Formula, Symmetry, Case, Method, Remark, Result, experiment
Al2CaO4, No. 11, -, TM, -, calculated widest gap in the density of states around EF 5.001 eV; calculated HOMO-LUMO energy gap ΔEHL 5.001 eV, -
CdI2-type SiS2, P-3m1, "Se substituting for S, 3.12% Se", HSE06+D3, -, calculated widest gap in the density of states around EF 2.139 eV; calculated HOMO-LUMO energy gap ΔEHL 2.139 eV, -
fergusonite NbLaO4, No. 15, "Ta_La, sublattice concentration 1/4", HSE06, -, calculated widest gap in the density of states around EF 3.064 eV; calculated HOMO-LUMO energy gap ΔEHL 1.012 eV; net spin magnetic moment per cell 2 μB; maximum local spin moment 0.541 μB, "NbLaO4 (C2/c): optical gap = 4.35 eV (from a fit that allows for excitons, at an unstated temperature, by diffuse reflectance, on a powder)"
SnSr2S3Se, No. 40, "neutral V_Se, 28-atom supercell", PBEsol, -, calculated widest gap in the density of states around EF 1.604 eV; calculated HOMO-LUMO energy gap ΔEHL 1.604 eV, -
Cu3PS4, No. 31, -, PBEsol, -, calculated widest gap in the density of states around EF 1.095 eV; calculated HOMO-LUMO energy gap ΔEHL 1.095 eV, -
HgCd6Se3Te4, No. 44, "S_Te (site 1 of 4), sublattice concentration 1/8", HSE06, -, calculated widest gap in the density of states around EF 1.006 eV; calculated HOMO-LUMO energy gap ΔEHL 1.006 eV, -
Al3InN4, No. 65, -, GW (G₀W₀@r2SCAN), -, calculated widest gap in the density of states around EF 4.551 eV; calculated HOMO-LUMO energy gap ΔEHL 4.551 eV, -
AgLaCaSe3, No. 11, "As_Se (next to 1 Ag), sublattice concentration 1/12", HSE06, "doubtful: the run may have ended in a false, metastable or unconverged electronic or spin state", calculated widest gap in the density of states around EF 1.395 eV; calculated HOMO-LUMO energy gap ΔEHL 0.000 eV, -
Hf2Pt2S3Se5, P3m1, "Sc substituting for Hf (site 2 of 2), 1 in 8", r2SCAN+D3(BJ), -, calculated widest gap in the density of states around EF 0.437 eV; calculated HOMO-LUMO energy gap ΔEHL 0.000 eV, -
chalcopyrite ZnSnP2, I-42d, -, HSE06, -, calculated widest gap in the density of states around EF 1.716 eV; calculated HOMO-LUMO energy gap ΔEHL 1.716 eV, "band gap = 1.45 eV (chalcopyrite, 300 K, direct, undoped)"
YTaN2O, Pmc21, "neutral Y vacancy, 40-atom cell", TM, -, calculated widest gap in the density of states around EF 1.707 eV; calculated HOMO-LUMO energy gap ΔEHL 0.458 eV, "undoped YTaN2O (alloy, Pnma): band gap = 2.1 eV (diffuse reflectance)"
Ga4InN5, No. 44, "P_N (next to 2 Ga and 2 In), sublattice concentration 1/15", DD-RSH-CAM, -, calculated widest gap in the density of states around EF 1.786 eV; calculated HOMO-LUMO energy gap ΔEHL 1.786 eV, "In0.20Ga0.80N (alloy, P63mc): band gap = 2.4 eV (film, 298 K, n-type, corrected for Fermi energy using interpolated electron mass, resonant Raman scattering)"
sillimanite (Al2SiO5), -, -, TPSSh, -, calculated widest gap in the density of states around EF 6.386 eV; calculated HOMO-LUMO energy gap ΔEHL 6.386 eV, "band gap = 9.1 eV (single crystal, XPS valence edge plus core-level electron energy loss onset)"
POF, No. 4, -, rVV10, -, calculated widest gap in the density of states around EF 3.893 eV; calculated HOMO-LUMO energy gap ΔEHL 3.893 eV, -
PtGeS2Se, C2/m, "neutral S-on-Ge antisite, 30-atom cell", HSE03, -, calculated widest gap in the density of states around EF 0.850 eV; calculated HOMO-LUMO energy gap ΔEHL 0.850 eV, -
GeSi11, No. 146, "neutral H_i, 48-atom supercell", r2SCAN+rVV10, "doubtful: the moment doesn't fit the electron count, so bands are partly filled on this k-mesh", calculated widest gap in the density of states around EF 0.250 eV; calculated HOMO-LUMO energy gap ΔEHL 0.000 eV, -